{"compound": "ordered Cd0.75Hg0.25S0.5Te0.5", "space_group": "Pmm2", "method": "Stillinger-Weber (force field)", "Hill shear modulus [GPa]": 23.37, "VRH-averaged elastic modulus E [GPa]": 60.57, "Poisson's ratio νH in the Hill approximation": 0.296, "isotropic aggregate VP [km/s]": 3.633, "transverse acoustic velocity vT in polycrystalline form [km/s]": 1.956, "Debye temperature ΘD from the average sound velocity [K]": 211.3}
{"compound": "MgCrRh2", "space_group": "P4/mmm", "method": "r²SCAN", "average volume per atom [Å³/atom]": 14}
{"compound": "ordered Sn0.8Ge0.2Te", "space_group": "I4/mmm", "method": "HSE", "theoretical direct band gap [eV]": 0.281}
{"compound": "Mo3SiC", "space_group": "Cmcm", "method": "rVV10", "density of electronic states g(E) within roughly 0.2 eV on either side of the Fermi level [states/eV per atom]": 0.690}
{"compound": "ZnLuAlS4", "space_group": "I-4", "method": "GGA-PBEsol", "bulk modulus [GPa]": 29}
{"compound": "HfSnS2Se2", "space_group": "P-3m1", "method": "HSE06+D3", "theoretical direct band gap [eV]": 2.103}
{"compound": "FeCo3", "space_group": "P4/mmm", "system": "on the lattice of FeRu3", "method": "DFT-LDA", "density of electronic states g(E) within roughly 0.4 eV on either side of the Fermi level [states/eV per atom]": 1.748, "spin polarization near EF [%]": -29.34, "largest local magnetic moment (spin contribution) [μ_B]": 2.722, "magnetocrystalline anisotropy energy (positive for an easy axis) [meV/atom]": -0.070, "MAE density (easy axis if positive) [MJ/m³]": -0.909, "element-resolved orbital moment for the most magnetic element [μ_B]": 0.085}
{"compound": "ordered SnTe0.25S1.75", "space_group": "P3m1", "system": "+3% biaxial strain in the (0001) plane, other dimensions held", "method": "r2SCAN-L", "theoretical band-gap energy [eV]": 1.1}
{"compound": "CrNi5Cu2", "space_group": "I4/mmm", "method": "GGA-PBEsol", "remark": "without LO-TO splitting", "highest-frequency Γ mode without LO–TO splitting [cm^-1]": 297}
{"compound": "SrAuO2", "space_group": "C2/m", "system": "-0.5% uniaxial strain along [010]", "method": "PET-OMAD-S (machine-learned potential)", "average volume per atom [Å³/atom]": 15}
{"compound": "ordered Ba1.5Sr0.5PbO3", "space_group": "P-3m1", "method": "GGA-PBEsol", "remark": "without LO-TO splitting", "highest-frequency Γ mode without LO–TO splitting [cm^-1]": 613}
{"compound": "antipolar orthorhombic ZrO2", "system": "+1.6% biaxial strain in the (001) plane", "method": "G0W0+BSE", "n_BSE(589 nm)": 2.281, "measured": "unstrained ZrO2 (phase not stated): refractive index = 2.2 (mean index)"}
{"compound": "Ba2Se3", "space_group": "P-1", "method": "HSE", "ΔHf [eV per atom]": -1.8}
{"compound": "NaMg5", "space_group": "P6/mmm", "method": "GGA-PBEsol", "C33 [GPa]": 63.71, "C44 [GPa]": 18.63, "Poisson's ratio νH in the Hill approximation": 0.220, "isotropic aggregate VP [km/s]": 5.801, "transverse acoustic velocity vT in polycrystalline form [km/s]": 3.475, "Debye temperature ΘD from the average sound velocity [K]": 383.4}
{"compound": "LuSc3O6", "space_group": "R-3", "method": "MACE-MPA-0 (machine-learned potential)", "Hill shear modulus [GPa]": 76.75, "VRH-averaged elastic modulus E [GPa]": 194.1, "C11 [GPa]": 305.5, "C12 [GPa]": 114.4, "C13 [GPa]": 62.06, "C33 [GPa]": 194.2}
{"compound": "ordered Mg0.5Hg0.5Se0.5Te0.5", "space_group": "P3m1", "method": "BEEF-vdW", "average volume per atom [Å³/atom]": 33}
{"compound": "WVSSe3", "space_group": "P3m1", "method": "rev-vdW-DF2", "density of electronic states g(E) within roughly 0.2 eV on either side of the Fermi level [states/eV per atom]": 0.544}
{"compound": "SnSO3", "space_group": "P2_1/m", "system": "on the lattice of PbSO3", "method": "HSE06@PBE", "theoretical band-gap energy [eV]": 3.8}
{"compound": "NbSe2", "space_group": "P63/mmc", "system": "-1% biaxial strain in the (0001) plane", "method": "GFN1-xTB (tight binding)", "density of electronic states g(E) within roughly 0.4 eV on either side of the Fermi level [states/eV per atom]": 0.985, "strain energy [meV/atom]": 1.017, "avg. in-plane stress (+ = tension) [GPa]": -1.096}
{"compound": "KTlBr2", "space_group": "R-3m", "system": "on the lattice of KTlI2", "method": "SevenNet-0 (machine-learned potential)", "C44 [GPa]": 1.79, "Poisson's ratio νH in the Hill approximation": 0.309, "isotropic aggregate VP [km/s]": 1.385, "transverse acoustic velocity vT in polycrystalline form [km/s]": 0.728, "Debye temperature ΘD from the average sound velocity [K]": 67.50}
{"compound": "CsNbCl6", "space_group": "R-3m", "method": "r²SCAN", "theoretical direct band gap [eV]": 2.470}
{"compound": "Ga4P3As", "space_group": "R3m", "method": "DD-RSH-CAM", "theoretical direct band gap [eV]": 2.303}
{"compound": "Ba2PbZr3O9", "space_group": "C2", "system": "+3.6% biaxial strain in the (100) plane", "method": "ωB97X", "theoretical band-gap energy [eV]": 9.4}
{"compound": "KBe2BO3F2", "space_group": "R-3c", "system": "+2.25% shear strain between [11-20] and [0001]", "method": "GGA-PBEsol", "theoretical band-gap energy [eV]": 6.1, "measured": "unstrained KBe2BO3F2 (R32): optical gap = 8.45 eV (UV absorption edge)"}